First-principles data

## BaFeCO2 in No. 123
SevenNet-0 (machine-learned potential) results
V/N: 13 Å³/atom

## InB2N3 in No. 42
rev-vdW-DF2 results
V/N: 11 Å³/atom

## MnFeNi2 in No. 12, +2% strain applied along the [100] axis
PBE results
remark: not the ground state
V/N: 11 Å³/atom

## In7P5As2 in No. 160, +1.2% strain applied along the [0001] axis
MACE-MPA-0 (machine-learned potential) results
V/N: 28 Å³/atom

## ordered CdS0.25Se0.5Te0.25 in No. 6, +0.75% (010) biaxial strain
Stillinger-Weber (force field) results
V/N: 29 Å³/atom

## Ta2VNbO10 in No. 38, 5 GPa
MACE-MPA-0 (machine-learned potential) results
V/N: 16 Å³/atom

## HfTe2 in P-3m1, at 2 GPa
r2SCAN+rVV10 results
V/N: 29 Å³/atom

## La3NbO7 in Cmcm
PET-OMat-S (machine-learned potential) results
V/N: 15 Å³/atom
observed: volume = 15.01 Å³/atom (diffraction)

## NiPtAg6Cu8 in No. 6
EAM (force field) results
V/N: 14 Å³/atom

## HfTa2C3 in No. 139
PBEsol results
V/N: 11 Å³/atom

## RuCu4Al10 in No. 166
MACE-MPA-0 (machine-learned potential) results
V/N: 16 Å³/atom

## α-beryllium dichloride in No. 72, +2% (100) biaxial strain
r2SCAN+D3(BJ) results
V/N: 22 Å³/atom
observed: unstrained BeCl2 (Ibam): volume = 22.58 Å³/atom (diffraction)

## Mg2ZnO3 in No. 187
PET-OMAD-S (machine-learned potential) results
V/N: 11 Å³/atom

## CdTiH3F3 in No. 47, -1.2% strain applied along the [010] axis
SevenNet-0 (machine-learned potential) results
V/N: 18 Å³/atom

## WMoSe4 in P-3m1
PBE+D3(BJ) results
V/N: 20 Å³/atom

## Na5InSe2S2 in No. 4
PET-OMat-S (machine-learned potential) results
V/N: 26 Å³/atom